Compound & Space group & measured & Theory & Result \\
\hline
Hf2NbO6Br & P1 & - & r2SCAN+rVV10 & volume 15 Å³/atom \\
Cs3K3BiAs & P-6m2 & - & DFT (PBE) & magnetic moment 0.0 μB/atom \\
AlB2-type scandium diboride & P6/mmm & formation enthalpy -307 kJ/mol, or -1.06 eV/atom (298 K, solute-solvent drop calorimetry) & DFT (r2SCAN) & formation energy -0.9 eV/atom \\
LiSrN2 & Amm2 & - & DFT (r2SCAN) & formation energy -0.4 eV/atom \\